Computed values

## K3SbS4 (R3c)
r²SCAN results
remark: without LO-TO splitting
maximum zone-center phonon frequency (no LO-TO splitting): 383 cm^-1
observed: K3SbS4 (Cmc21): highest zone-centre phonon = 390 cm⁻¹ (powder, Raman)

## TiReTc (No. 164)
r²SCAN results
mass density: 12.48 g cm⁻³
energy above the lowest-energy combination of other phases: -8 meV/atom
cohesive energy of the solid: 6.62 eV/atom
density of states at the Fermi energy: 0.27 per eV per atom

## MgGa₂I₄ (No. 12)
r²SCAN results
electronic contribution to the dielectric constant: 5.89

## TlSbO2 (P4mm)
HSE06 results
formation energy: -0.96 eV/atom

## Tl₂CdSiTe₄ (No. 121)
GGA-PBEsol results
ε_s: 29.0

## Ga₂S₃ (No. 166)
r2SCAN+rVV10 results
electron effective mass m*: 0.26 m0

## Rb₂NbVO₆ (No. 12)
GGA-PBEsol results
formation energy: -2.44 eV/atom

## Sr₃Ga₂TiO₈ (No. 6)
r²SCAN results
mass density: 5.36 g cm⁻³
energy above the lowest-energy combination of other phases: 25 meV/atom
cohesive energy of the solid: 5.63 eV/atom

## LaIBr₂ (No. 11)
r2SCAN+rVV10 results
calculated E_gap: 3.00 eV

## NbON (No. 109)
r²SCAN results
magnetic moment per atom: 0.00 μ_B/atom

## Rb₂KMoO₃F₃ (No. 146)
r²SCAN results
mass density: 3.83 g cm⁻³
energy above the lowest-energy combination of other phases: -19 meV/atom
cohesive energy of the solid: 4.60 eV/atom
observed: Rb2KMoO3F3 (phase not stated): density = 3.81 g/cm³ (298 K)

## ZrICl (P3m1)
r2SCAN+rVV10, for the best-conducting or the mean polarisation results
lowest plasmon energy for the most conductive or the average polarisation: 2.33 eV

## Zr₂PbC MAX phase
r²SCAN results
formation energy: -0.80 eV/atom

## NaMg₄(AsO₄)₃ (No. 122), temperature: 300
r²SCAN results
largest principal value of the r2SCAN BTE lattice thermal conductivity tensor at room temperature: 6.55 W/(m·K)
Tr(κ_L)/3 of the isotopically pure material at room temperature (BTE, r2SCAN functional): 5.90 W/(m·K)
Γ_4ph/Γ_total of heat-carrying phonons at room temperature (r2SCAN, BTE): 5 %
phonon mean free path at which the normalized cumulative κ_L reaches 0.5 (BTE with r2SCAN, T = 300 K): 49.0 nm

## HgC₂N₃ (No. 2)
r²SCAN results
electronic contribution to the dielectric constant: 3.92

## SnTe₂ (No. 164)
r²SCAN results
atomic volume: 34.3 Å³/atom

## SrPdS₂ (No. 63)
r²SCAN results
calculated E_gap: 0.51 eV

## Rb2HfI6 (P-3m1)
r2SCAN+rVV10 results
formation energy: -1.36 eV/atom

## InOF (No. 70)
HSE06 results
calculated E_gap: 3.11 eV

## BaPb₂S₃ (No. 71)
r2SCAN+rVV10 results
formation energy: -1.25 eV/atom

## InI3 (R-3)
HSE06 results
calculated minimum vertical gap between the valence and conduction bands: 2.62 eV

## ScZrPt₂ (No. 164), wavelength: 633, thickness: 10
GGA-PBEsol results
lowest of the three principal plasma energies: 3.09 eV
intermediate principal plasma energy normalized to the largest: 0.97
reflectance at 633 nm: 61 %
plasmonic figure of merit −ε′/ε″ at 633 nm: 0.64
L* colour parameter: 78
redness (a*): -1

## wurtzite SiC
r²SCAN results
electronic contribution to the dielectric constant: 6.59
min ω_opt(Γ): 271 cm^-1
max. Gamma-point phonon frequency (incl. LO/TO splitting): 979 cm^-1
average polar-mode frequency ⟨ω⟩: 791 cm^-1
observed: electronic permittivity = 6.84 (2H, along c)

## BiAl(BO3)2 (C2)
HSE06 results
calculated E_gap: 5.63 eV

## BiGaO4 (Cmmm)
r²SCAN results
mass density: 8.07 g cm⁻³
energy above the lowest-energy combination of other phases: 80 meV/atom
cohesive energy of the solid: 4.10 eV/atom

## CsSnI₃ (No. 47)
HSE06 results
calculated E_gap: 1.74 eV

## Ca₂PbBr₆ (No. 162)
DD-r2SCANH with spin-orbit coupling results
smallest vertical gap relative to the band gap E_g, both from DD-r2SCANH: 0.07 eV

## Ba₂PdSiC₆ (No. 187)
r²SCAN results
magnetic moment per atom: 0.00 μ_B/atom

## AlTeBr3Cl4 (P213)
r2SCAN+D4 results
nuclear quadrupole resonance frequency of ⁷⁹Br: 239.9 MHz

## CaGa₃ (No. 221), compare: mixture
GGA-PBE results
equilibrium volume V_0 (GGA-PBE): 20.51 Å³/atom
PBE formation energy: -0.309 eV/atom

## Ac₂ZnO₄ (No. 139)
HSE06 results
calculated E_gap: 2.35 eV

## La3CuGeO7 (P63)
r²SCAN results
mass density: 6.54 g cm⁻³
energy above the lowest-energy combination of other phases: 47 meV/atom
cohesive energy of the solid: 6.17 eV/atom